DFT results

Calculations on rutile ruthenium dioxide with PBEsol yield a volume of 10.3 Å³ per atom. Measurements on it find a volume of 10.45 Å³/atom (diffraction).

Calculations on TiTaRuNi3 (No. 160) with MACE-MPA-0 (machine-learned potential) yield an energy of formation of -0.30 eV per atom.

Calculations on Zr2MoWSe8 (No. 6) ((2+2) SL) with HSE06+D3(BJ) (remark: doubtful: it includes the strain energy of another functional's geometry) yield an energy of formation of -0.90 eV per atom.

Calculations on WPd2Au (R-3m) with r2SCAN yield a density of states within about 0.4 eV of the Fermi level of 0.700 states/eV per atom.

Calculations on HfZrZnN (No. 38) ((1+1) SL) with r²SCAN+SOC (remark: doubtful: it includes the strain energy of another functional's geometry) yield an energy of formation of -1.12 eV per atom.

Calculations on ZrCu2Ag3 (No. 44) with PBEsol yield an energy of formation of -0.02 eV per atom.

With HSE06, we obtain for RbHTe (No. 11) a calculated band gap of 3.32 eV.

Calculations on Ca6S5 (No. 12) with r2SCAN yield a volume of 25.1 Å³ per atom.

With r2SCAN, we obtain for 2H-ScCuO2 a lattice constant a of 3.225 Å, a lattice constant c of 11.39 Å, a density of 4.548 g/cm³, a mean distance to the nearest neighbour of 1.902 Å and a mean distance from Sc to its 6 nearest neighbours of 2.123 Å. Experiment gives it a = 3.215, c = 11.386 Å (290 K, diffraction).

Calculations on Al2SeSBr2 (No. 6) with HSE06+D3 yield a volume of 26.9 Å³ per atom.

Calculations on AgPtCu2 (No. 13) ((4+4) SL) with r2SCAN yield a calculated band gap of 0.00 eV.

With PET-MAD-S 1.6 (machine-learned potential), we obtain for InAl2NAsP (No. 6) ((1+1) SL) a volume of 19.3 Å³ per atom.

Calculations on CaMnO2 (No. 59) ((4+4) SL) with SevenNet-0 (machine-learned potential) (remark: not the ground state) yield a volume of 12.8 Å³ per atom.

Calculations on CsAlBiH (No. 156) with r2SCAN yield an energy of formation of -0.38 eV per atom.

Calculations on TiNbFe3Pt3 (No. 47) ((2+2) SL) with PBEsol yield a mean distance from Ti to its 12 nearest neighbours of 2.673 Å.

With r2SCAN, we obtain for SrSbO2Br (No. 11) a calculated band gap of 3.64 eV.

Calculations on NbMoAs2 (No. 44) ((1+1) SL) with PBEsol yield a bulk modulus of 190 GPa.

Calculations on NaCuClI (No. 156) with r2SCAN yield a mean electron mass of 0.26 electron masses.

With PBEsol, we obtain for Sr2LiCuP2 (No. 25) ((1+1) SL) a bulk modulus of 57 GPa.

With LDA, we obtain for AuAlZn (No. 123) ((2+2) SL) a density of states within about 0.4 eV of the Fermi level of 0.332 states/eV per atom.

With AM05, we obtain for CaPd2GeSi (No. 107) a calculated band gap of 0.00 eV.

Calculations on PdPtNi6 (No. 187) ((1+1) SL) with PET-OMat-S (machine-learned potential) yield a volume of 12.1 Å³ per atom.

Calculations on 3R-niobium disulfide (No. 160) with rev-vdW-DF2 yield an elastic constant C33 of 53.69 GPa, an elastic constant C44 of 10.52 GPa and a Poisson's ratio (Hill average) of 0.278.

With HSE06, we obtain for BeHgSi2As4 (No. 82) an energy of formation of -0.16 eV per atom.

Calculations on TiCo2Si (No. 225) with PBEsol (remark: doubtful) yield an energy of formation of -0.70 eV per atom. As measured, it has a formation enthalpy of -245 kJ/mol (give or take 0.018, at 298 K, by direct synthesis calorimetry).

With PET-OMAD-S (machine-learned potential), we obtain for PtSi2 (Fm-3m) an energy of formation of -0.50 eV per atom.

With PBEsol, we obtain for WAl5 (No. 182) a density of states within about 0.4 eV of the Fermi level of 0.186 states/eV per atom.

With r2SCAN, we obtain for La2CoPdGe4Si2 (No. 99) ((1+1) SL) a volume of 18.8 Å³ per atom.

Calculations on BeHgSiGeAs4 (P2) (2 + 2 superlattice) with EV93 yield a hole mass (harmonic mean over directions) of 0.164 m_e.

With r2SCAN, we obtain for InBiTeSe (No. 156) ((3+3) SL) a bulk modulus of 33 GPa.

Calculations on a sheet of Ta2CSeTe (two layers, parallel, Te over C) with HSE06+D3(BJ) yield a density of states within about 0.2 eV of the Fermi level of 0.168 states/eV per atom.

Calculations on MoPd2 (No. 139) with EAM (force field) yield a volume of 15.8 Å³ per atom.